DFT results

Compound & Space group & System & expt. & Method & Remark & Ionization energy [eV] \\
\hline
ferroelectric LiNbO₃ & - & (112̄0) slab, 10.3 Å film & - & GGA-PBE & - & 6.9 \\
ordered Sb₂Se₁.₅Te₁.₅ & No. 12 & (010) slab, 8.3 Å film & - & r2SCAN+D3(BJ) & - & 4.9 \\
ordered InSe₀.₅S₀.₅ & No. 186 & isolated sheet, 3 layers & - & HSE06@PBE & doubtful & 6.4 \\
Ga4P2AsSb & R3m & (11-20) surface, 6.1 Å film & - & PBE+D3 & - & 5.0 \\
BiIr₂NbS₈ & No. 31 & isolated sheet, 2 layers & - & r2SCAN+D3(BJ)-ATM & doubtful & 5.9 \\
LuScSbBi & R3m & (11-20) surface, 4.3 Å film & - & WC & - & 4.2 \\
ZnTe & F-43m & (110) surface, 6.6 Å film & ionisation energy = 5.76 eV ((110) face) & PBE+D3(BJ) & - & 5.3 \\
HfNF & No. 216 & (110) slab, 5.4 Å film & - & GGA-PBEsol & - & 5.0 \\
BN & No. 216 & (110) slab, 7.7 Å film & - & WC & - & 6.7 \\
α-SnO & - & isolated sheet, 1 layer & SnO (P4/nmm): ionisation energy = 4.65 eV (film, p-type, measured in air, photoelectron spectroscopy in air) & GGA-PBEsol & - & 5.5 \\
ordered Hf₀.₅Zr₀.₅O₂ & No. 4 & (001) slab, 10.5 Å film & - & PW91 & - & 3.8 \\
Na2PtO2 & Immm & (010) surface, 4.6 Å film & - & GGA-PBE & - & 2.6 \\
CdTeMoO6 & P-421m & sheet, 2 layers & - & HSE06@PBE & - & 8.9 \\
zinc-blende GaN & F-43m & (110) surface, 15.9 Å film & GaN (P63mc): ionisation energy = 7.5 eV (p-type; sum of electron affinity and band gap) & GGA-PBE & - & 5.6 \\
alpha-Hg2MoO4 & C2/c & sheet, 2 layers & - & rev-vdW-DF2 & - & 7.1 \\
Li₂CaSiO₄ & No. 121 & (100) slab, 7.6 Å film & - & GGA-PBEsol & - & 7.0 \\